Simulation summary

Calculations on HfTlRbF6 (P312, no. 149) with HSE06 hybrid DFT yield a theoretical direct band gap of 6.309 eV.
Calculations on ordered In0.4Sc0.4Al0.2N (R3m, no. 160) with PET-OMat-S (machine-learned potential) yield a c44 of 101.7 GPa, a polycrystalline Poisson's ratio ν (Hill average) of 0.251, a polycrystalline longitudinal sound velocity of 7.481 km/s, a speed of sound (shear waves, polycrystal) of 4.315 km/s and a ΘD (elastic) of 631.7 K.
With HSE06 hybrid DFT, we obtain for ordered Cd0.2Zn0.8Se0.8Te0.2 (Imm2, no. 44) (under 2 GPa) a lowest q = 0 optical phonon frequency ν_opt (minus sign if imaginary) of 35.42 cm-1.
Calculations on MoVNbO8 (Cm, no. 8) with r2SCAN meta-GGA yield an average distance from Nb to its 5 nearest neighbors of 1.949 Å.
With r2SCAN meta-GGA, we obtain for PdBaAs (P-6m2) (remark: doubtful: it includes the strain energy of another functional's geometry) a formation enthalpy of -1.04 eV atom⁻¹.
With MACE-MPA-0 (machine-learned potential), we obtain for tetragonal RuSrO3 (I4/mcm, no. 140) (-2% [001] uniaxial strain) an average volume per atom of 12.5 Å³ per atom. When unstrained RuSrO3 (Pnma) is measured, the volume is 12.08 Å³/atom (diffraction).
Calculations on Hf3SiO8 (Immm, no. 71) with r2SCAN meta-GGA yield a theoretical band gap Eg of 3.33 eV.
With DFT (PBEsol), we obtain for GaAl2Ag3Sc3Li3 (Imm2, no. 44) (-1% isotropic strain within the (001) plane) an E(ε) − E(0) of 1.164 meV/atom and a mean in-plane stress σ∥ (positive = tensile) of -1.149 GPa.
With DFT (PBEsol), we obtain for Ca2AsCl (P4/mmm, no. 123) an average volume per atom of 24.8 Å³ per atom.
With DFT (PBEsol), we obtain for Co4NiNb (F-43m, no. 216) a net magnetization of 0.64 μ_B/atom.
With DFT (PBEsol), we obtain for In3AlN2PAs (Cm, no. 8) a formation enthalpy of -0.10 eV atom⁻¹.
With HSE06 hybrid DFT, we obtain for HfPd3 (Pm-3m) an average volume per atom of 15.8 Å³ per atom. In experiments on HfPd3 (P63/mmc), the volume is 15.57 Å³/atom (diffraction).
With r2SCAN meta-GGA, we obtain for InBaLiSb2 (I-4m2, no. 119) an a of 4.523 Å, a lattice parameter c of 14.82 Å, a theoretical density of 5.508 g/cc and an avg. NN distance rNN of 3.059 Å.
With r2SCAN meta-GGA, we obtain for IrRh3Mg4 (R-3m, no. 166) an average volume per atom of 14.8 Å³ per atom.
Calculations on VAl3 (Pm-3m) (at 12 GPa) with r²SCAN+SOC yield a DOS within ~0.2 eV of EF of 0.575 states/eV per atom.
Calculations on Al3PtRu2 (Cmmm, no. 65) (under 3 GPa) with DFT (PBEsol) yield an average volume per atom of 13.2 Å³ per atom.
Calculations on Cu2AgZn3 (P4/mmm, no. 123) with DFT (PBEsol) yield a bulk modulus of 128 GPa.
Calculations on rock-salt MgSe (-0.75% [111] uniaxial strain) with DFT (PBEsol) yield a theoretical band gap Eg of 1.71 eV. In experiments on unstrained MgSe (zinc blende, F-43m), the band gap is 4.05 eV (300 K).
With PET-MAD-S 1.6 (machine-learned potential), we obtain for ordered Al0.25In0.75N (P-43m, no. 215) a mixing energy relative to AlN and InN in the F-43m structure of 37.97 meV/atom.
Calculations on AuLaMgGe2 (I-4m2, no. 119) with HSE03 yield an average volume per atom of 21.2 Å³ per atom.
Calculations on MgPO3 (R-3, no. 148) with r²SCAN+D4 (remark: without LO-TO splitting) yield an ω_max(Γ) of 761 cm-1.
With PBEsol+DMFT, we obtain for FeSi (Pm-3m, no. 221) (+2% isotropic strain within the (001) plane) a maximum dynamically screened moment of a d shell in the paramagnetic state of 0.089 μB, a maximum equal-time d-shell moment of 1.570 μB and a ratio of the quasiparticle effective mass to the band mass of 1.280.
Calculations on Ti4Se5 (I4/m, no. 87) with HISS yield a theoretical band gap Eg of 0.00 eV.
Calculations on CuNbHf (P4/nmm, no. 129) with SCAN yield a DOS within ~0.2 eV of EF of 0.781 states/eV per atom.